Calculated properties

ordered CsAuZnTe<sub>1.5</sub>Se<sub>0.5</sub> (Cm, No. 8) | PET-MAD-S 1.6 (machine-learned potential) | volume per atom: 33.5 Å3/atom
titanium oxide Ti<sub>6</sub>O (P-31m, No. 162), -1% uniaxial strain along [11-20] | r2SCAN meta-GGA | volume per atom: 15.2 Å3/atom; vs lab value: unstrained Ti6O (P-31m): volume = 15.43 Å³/atom (diffraction)